DFT results

Calculations on the iridium nickel silicide IrNi7Si8 in Cm, No. 8 (external pressure of 2 GPa) with PW91 yield a near-Fermi-level density of states (DOS, window half-width ≈ 0.4 eV) of 0.283 states/eV per atom.

With PW91, we obtain for Ni2CuAl3 intermetallic in P4mm, No. 99 a formation energy per atom of -0.43 eV atom⁻¹.

Calculations on SnSi3C4 in Amm2, No. 38 ([100] axis strained uniaxially by +0.8%) with GFN1-xTB (tight binding) yield a lowest zone-center optical phonon frequency (negative if imaginary) of 139.4 cm-1.

Calculations on Ga3As2Sb in Imm2 (+0.75% biaxial strain in the (001) plane) with PET-OMat-S (machine-learned potential) yield a V/N of 26.0 A^3/atom.

Calculations on monoclinic ZrO2 in P21/c (+1.5% biaxial strain in the (001) plane) with AM05 yield an electron band mass of 1.61 m0.

With GGA-PBE, we obtain for FeNiCdZn intermetallic in Pmm2, No. 25 ((001)-plane biaxial strain: +1.2%) a V/N of 14.5 A^3/atom.

With r²SCAN, we obtain for the molybdenum rhenium selenide MoReSe4 in P-6m2, No. 187 a near-Fermi-level density of states (DOS, window half-width ≈ 0.2 eV) of 0.538 states/eV per atom.

Calculations on TaMoAs2Cl2 in Cm, No. 8 ([001] axis strained uniaxially by +1.2%) with PBE+D3(BJ) yield a near-Fermi-level density of states (DOS, window half-width ≈ 0.2 eV) of 0.492 states/eV per atom, a strain energy per atom of 1.100 meV per atom and a uniaxial normal stress (compression negative) of 1.884 GPa.

With RPBE, we obtain for FeCoPtNi in Pmmm a V/N of 12.8 A^3/atom.

With GGA-PBE, we obtain for an atomically thin sheet of WNbS2Te2 a near-Fermi-level density of states (DOS, window half-width ≈ 0.2 eV) of 0.637 states/eV per atom.

With GGA-PBEsol, we obtain for SnSiO4 in Cmmm (Pm order with 67% unlike pairs) a relative energy E_rel (reference: Pmn21 ordering) of -9.664 meV per atom.

Calculations on HoVB3C in Pbam, No. 55 with GGA-PBE yield a V/N of 9.6 A^3/atom.

Calculations on CGeSi14 in P-42m, No. 111 with GGA-PBEsol yield a V/N of 18.7 A^3/atom.

Calculations on beta-GaN ([001] axis strained uniaxially by +1.6%) with revPBE+D3 yield a lowest zone-center optical phonon frequency (negative if imaginary) of 569.1 cm-1.

With r²SCAN, we obtain for GeSi2O6 in C222, No. 21 (external pressure of 9 GPa) a V/N of 13.6 A^3/atom.

With GGA-PBEsol, we obtain for PbHgSSe in P3m1 (remark: doubtful) a V/N of 31.7 A^3/atom.

Experimentally, ZnO (P63mc) has a Poisson's ratio of 0.36 (polycrystal, 298 K), a longitudinal speed of sound of 6340 m/s, or 6.34 km/s, a transverse speed of sound of 2945 m/s (single crystal, thickness shear mode) and a Debye temperature of 414 K (calorimetric, T→0 limit from published cryogenic heat capacities). With GGA-PBEsol, we obtain for zinc-blende ZnO a ν_VRH of 0.379, a longitudinal wave speed c_L in a polycrystal of 5.885 km s⁻¹, a transverse acoustic velocity v_T in polycrystalline form of 2.601 km s⁻¹ and a Debye temperature Θ_D from the average sound velocity of 384.1 K.

Calculations on Mg2SSe in P6_3mc, No. 186 with GGA-PBEsol yield a calculated density of 2.728 g/cm³, an avg. NN distance r_NN of 2.480 Å, a lattice constant a of 4.100 Å, a lattice parameter c of 13.35 Å and a ⟨d_NN⟩ (Mg site, 4-fold coordination) of 2.509 Å.

Calculations on double perovskite Rb2AgSbCl6 with r²SCAN yield a V/N of 29.9 A^3/atom.

With SevenNet-l3i5 (machine-learned potential), we obtain for MgGe2ZnO4 in P3m1, No. 156 (remark: without LO-TO splitting) a highest Γ-point phonon frequency of 604 cm-1.

With GGA-PBEsol, we obtain for FeAsS in P2_1/c, No. 14 ((100)-plane biaxial strain: -1%) (remark: doubtful: the k-points may have missed a band edge, or a crossing of bands) a reciprocal of the direction-averaged inverse hole effective mass of 0.919 m0.

Calculations on GeTiO4 in I41md (on the lattice of GeSiO4) with GGA-PBEsol yield a calculated bandgap energy of 1.55 eV.

With LDA, we obtain for Pt2CuAl in P4/mmm a V/N of 13.4 A^3/atom.

With PBE0@PBE, we obtain for the cadmium mercury sulfide Cd3HgS4 in P3m1, No. 156 ([11-20] axis strained uniaxially by -1%) a calculated E_g^dir of 2.153 eV.